{"compound": "Sc4Al3Ru", "space_group": "Im-3m", "method": "r2SCAN meta-GGA", "V/N [Å^3/atom]": 18}
{"compound": "AgAuHgSiTe4", "space_group": "I-4", "method": "PET-OMAD-S (machine-learned potential)", "V/N [Å^3/atom]": 31}
{"compound": "HfNbO4", "space_group": "I41/a", "method": "r2SCAN meta-GGA", "V/N [Å^3/atom]": 11}
{"compound": "ordered GaTe0.5Se0.5", "space_group": "R3m", "method": "PBE+D3(BJ)", "V/N [Å^3/atom]": 27}
{"compound": "ordered AlSb0.75As0.25", "space_group": "P-43m", "method": "GGA-PBE", "V/N [Å^3/atom]": 28}
{"compound": "HfZrSi2O8", "space_group": "I-4m2", "method": "GGA-PBE", "V/N [Å^3/atom]": 11}
{"compound": "Ti6InSn", "space_group": "P-6m2", "method": "PET-MAD-S 1.6 (machine-learned potential)", "V/N [Å^3/atom]": 18}
{"compound": "Ti3O5", "space_group": "Cmcm", "method": "PET-OMat-S (machine-learned potential)", "V/N [Å^3/atom]": 12, "measured": "volume 10.77 Å³/atom (diffraction)"}
{"compound": "La3Y3Nb2O14", "space_group": "Pm", "method": "r2SCAN meta-GGA", "V/N [Å^3/atom]": 14}
{"compound": "ordered NaBr0.75Cl0.25", "space_group": "Pm-3m", "method": "r2SCAN meta-GGA", "remark": "doubtful: the differences between the cells may be largely numerical noise or rounding", "V/N [Å^3/atom]": 25}
{"compound": "beta-quartz GeO2", "method": "r2SCAN meta-GGA", "V/N [Å^3/atom]": 16, "measured": "GeO2 (P42/mnm): volume 9.20 Å³/atom (diffraction)"}
{"compound": "ordered Zn0.75Cd0.25S", "space_group": "P-43m", "method": "PBEsol+D3(BJ)", "V/N [Å^3/atom]": 20}